First-principles data

Within PBEsol, YIn5N6 [P2/m] (on the lattice of YSc5N6) is found to have an electron effective mass of 0.13 electron masses.
lithium titanium oxide (Li4TiO4) [Cmcm] (+4.5% shear strain between [001] and [010]) was studied in LDA (remark: doubtful), where its electron effective mass equals 3.69 electron masses.
Cd4S2SeTe [Pm] was studied in r2SCAN, where its electron effective mass equals 0.12 electron masses.
scandium indium nitride (Sc3In2N5) [I4/mmm] was studied in PBEsol (remark: doubtful: the gap is so narrow that the bands may be inverted), where its electron effective mass equals 0.24 electron masses.
Within PBE+D3(BJ), gallium aluminum phosphide (GaAl4P5) [Imm2] (-0.5% uniaxial strain along [010]) (remark: doubtful) is found to have an electron effective mass of 0.33 electron masses.
Within vdW-DF, fergusonite YNbO4 [C2/c] (+1.5% uniaxial strain along [001]) (remark: doubtful: this method may have relaxed the cell to another structure than the given one) is found to have an electron effective mass of 2.17 electron masses.
Within PBE+D3, Ga8Te3Se3S2 [Pm] (+2.25% shear strain between [100] and [010]) is found to have an electron effective mass of 0.14 electron masses.
Within PBEsol, KH2PO3Te [Cm] is found to have an electron effective mass of 0.60 electron masses.
A 2D sheet of SrBiTe2F was studied in WC, where its electron effective mass equals 0.13 electron masses.
Within revTPSS, RbPbI2Br [Pmmm] (at 1.5 GPa) is found to have an electron effective mass of 0.25 electron masses.
Cd3HgZn2Te6 [P3m1] (at 1.5 GPa) was studied in SCAN, where its electron effective mass equals 0.06 electron masses.
A 2D sheet of GeSb2Se2Te2 (+2% uniaxial strain in its plane, at right angles to a shortest lattice vector, other dimensions held) was studied in r2SCAN, where its electron effective mass equals 0.16 electron masses.
A 2D sheet of yttrium chloride (YCl3) (+1.5% biaxial strain in its plane) was studied in PBE (remark: doubtful), where its electron effective mass equals 2.54 electron masses.
A sheet of CrMoO6 (+0.5% biaxial strain in its plane) was studied in PBEsol, where its electron effective mass equals 0.96 electron masses.
yttrium scandium gallium nitride (Y2ScGaN4) [Cm] was studied in r2SCAN, where its electron effective mass equals 0.35 electron masses.
Within r²SCAN+D3(BJ), Ta2NbPO10 [Amm2] is found to have an electron effective mass of 2.06 electron masses.
Within PBE+SOC, GeTeO4 [Cmmm] (at 20 GPa) (remark: doubtful: the gap is so narrow that the bands may be inverted) is found to have an electron effective mass of 0.77 electron masses.
Within GLLB-SC, scandium indium gallium nitride (ScIn2GaN4) [P3m1] (-1.2% biaxial strain in the (0001) plane) is found to have an electron effective mass of 0.18 electron masses.
Within PBE, Hf3Zr3N4O6 [Cm] (+3% uniaxial strain along [010]) is found to have an electron effective mass of 1.00 electron masses.
Within PBE, GeSi5 [P3m1] (+1% uniaxial strain along [0001]) is found to have an electron effective mass of 0.27 electron masses.
thortveitite (Sc2Si2O7) [C2/m] (+1% biaxial strain in the (001) plane) was studied in PBE, where its electron effective mass equals 2.10 electron masses.
Within r2SCAN, cesium sodium aluminum fluoride (Cs2NaAlF6) [Fm-3m] (on the lattice of Cs2NaFeF6) is found to have an electron effective mass of 0.48 electron masses.
Within WC, Mg3ZnO4 [Cmmm] (-2.4% uniaxial strain along [010]) is found to have an electron effective mass of 0.30 electron masses.
chalcopyrite NaPN2 [I-42d] (-1.6% biaxial strain in the (001) plane) was studied in PBE, where its electron effective mass equals 0.81 electron masses.
Within r²SCAN+D3(BJ)-ATM, B4 ZnO (-1% uniaxial strain along [1-100]) is found to have an electron effective mass of 0.19 electron masses. In the lab, unstrained ZnO (P63mc) shows an electron mass of 0.24 mₑ.
scandium copper aluminum oxide (ScCu2AlO4) [P-3m1] was studied in r2SCAN, where its electron effective mass equals 0.63 electron masses.
Within PW91, NaLiGa2Te4 [P-42c] is found to have an electron effective mass of 0.35 electron masses.
Cd3MgS2Se2 [Cmm2] was studied in PBEsol, where its electron effective mass equals 0.13 electron masses.
Within PBEsol, Cu2HfWO6 [R-3] is found to have an electron effective mass of 0.55 electron masses.
tungsten molybdenum oxide (WMoO6) [P4212] was studied in PBEsol, where its electron effective mass equals 0.20 electron masses.
Within r2SCAN, cesium lutetium sulfide (CsLuS2) [R-3m] is found to have an electron effective mass of 0.45 electron masses.
Within r2SCAN, Sb2Se5 [P21/c] (remark: doubtful) is found to have an electron effective mass of 1.37 electron masses.